Computed values

PBE+U run on rhombohedral MgMn2ReO6 (magnesium manganese rhenium oxide) (R3, No. 146) finished: volume = 12 Å³ per atom
PBE run on orthorhombic Ce2B7C (Pmc2_1, No. 26) finished: volume = 10 Å³ per atom
r2SCAN+U run on monoclinic Li2BeMo2O5 (lithium beryllium molybdenum oxide) (Cm, No. 8) finished: volume = 10 Å³ per atom
r2SCAN run on rhombohedral ZnNiFe4O8 (zinc nickel iron oxide) (R3m, No. 160) finished: volume = 10 Å³ per atom
HSE06 run on tetragonal Lu2NaHF6 (I-4, No. 82) finished: volume = 12 Å³ per atom
r2SCAN run on LiAuTe (P4/nmm) finished: volume = 23 Å³ per atom
r2SCAN run on triclinic CrTaO6H4 (P1, No. 1) finished: volume = 9 Å³ per atom
r2SCAN run on tetragonal BeInAlTe4 (beryllium indium aluminum telluride) (I-4, No. 82) finished: volume = 31 Å³ per atom
PBEsol run on hexagonal intermetallic Zr5BeSn3 (P6_3/mcm, No. 193) finished: volume = 20 Å³ per atom
r2SCAN+rVV10 run on monoclinic MoTcBr7 (molybdenum technetium bromide) (Cm, No. 8) finished: volume = 30 Å³ per atom
r2SCAN run on YRhGe3 (I4mm) finished: volume = 19 Å³ per atom
r2SCAN run on Zr3Bi (I-4) finished: volume = 24 Å³ per atom
r2SCAN run on monoclinic Li2MgO2 (lithium magnesium oxide) (P2_1/c, No. 14) finished: volume = 9 Å³ per atom
HSE06 run on monoclinic MgF2 (magnesium fluoride) (C2/m, No. 12) finished: volume = 13 Å³ per atom [observed: MgF2 (P42/mnm): volume 10.73 Å³/atom (diffraction)]
r2SCAN+D4 run on tetragonal B5H9 (I4mm, No. 107) finished: volume = 9 Å³ per atom [observed: volume 9.85 Å³/atom (diffraction)]
r2SCAN run on orthorhombic Rb2UF6 (rubidium uranium fluoride) (Cmcm, No. 63) finished: volume = 18 Å³ per atom [observed: volume 17.70 Å³/atom (diffraction)]